compound; symmetry; case; measured; theory; remark; result
Li2NiIn; F-43m; fixed Li2PdIn cell; -; PBEsol; -; "avg. NN distance r_NN 2.733 Å; average Ni-site bond length (8 nearest neighbors) 2.733 Å"
sodium tetrahydridoborate (NaBH4); P42/nmc; starting from the P-421c structure; -; PBE; -; calculated min. direct gap 6.289 eV
1T-hafnium(IV) sulfide; P-3m1; sheared by +2.25% between the [1-100] and [0001] axes; -; HSE06@PBE; -; calculated min. direct gap 2.780 eV
beta-cobalt metal; -; -; "C12 = 160 GPa (298 K), C44 = 92 GPa (298 K), Poisson's ratio = 0.337 (β (fcc), 298 K); Co (P63/mmc): longitudinal speed of sound = 5.88 km/s (293 K); Co (cubic close-packed (fcc), nanocrystalline, Fm-3m): ordered moment = 1.8 μB (film, 21.6 nm, for Co, 300 K, SQUID magnetometry); Co (fcc + hcp): transverse speed of sound = 2.98 km/s (polycrystal, cast, mixed 33% fcc and 67% hcp)"; PBEsol; -; "elastic stiffness c12 201.2 GPa; elastic stiffness c44 167.5 GPa; max. atomic spin moment m_s 1.586 Bohr magnetons; ν_H 0.295; aggregate compressional wave velocity V_P 6.551 km/s; polycrystalline transverse sound velocity 3.535 km/s"
CoIrNi2Si4; Pm; -; -; PW91; -; DOS within ~0.2 eV of E_F 0.365 states/eV per atom
InAlAsP; Pmn21; -; -; PET-OMat-S (machine-learned potential); -; volume per atom 24.9 Å³ per atom
NiCu8Pt3; I-4m2; -; -; PBEsol; -; volume per atom 12.3 Å³ per atom
S; Pbam; -; S (Fddd): volume = 25.32 Å³/atom (diffraction); PBE+D3(BJ); -; volume per atom 20.0 Å³ per atom
NbW3Te8; P-6m2; -; -; MACE-MPA-0 (machine-learned potential); doubtful: it includes the strain energy of another functional's geometry; formation energy from the elements -0.20 eV/atom
dihafnium sulfide (Hf2S); P63/mmc; under 12 GPa; -; PBE; doubtful: the average over energy may be far from the value at the Fermi level itself, and can even change the other way; DOS within ~0.2 eV of E_F 0.399 states/eV per atom
TaNbBi2; Imm2; -; -; LAK; -; calculated bandgap energy 0.00 eV
KLaHf2O6; Amm2; -; -; MACE-MPA-0 (machine-learned potential); -; lowest optical phonon frequency at Γ (imaginary shown as negative) -31.70 1/cm
Ti3CN2; Immm; -; -; WC; -; calculated bandgap energy 0.00 eV
Al6P5As; C222; -; -; PET-OMAD-S (machine-learned potential); -; lowest optical phonon frequency at Γ (imaginary shown as negative) 103.6 1/cm
Li2Na3Ag3Se4; Cm; -; -; RPBE; -; orientationally averaged effective hole mass (harmonic average) 0.426 m0
In2TeSe; R3m; -; -; LDA; -; bulk modulus 28 GPa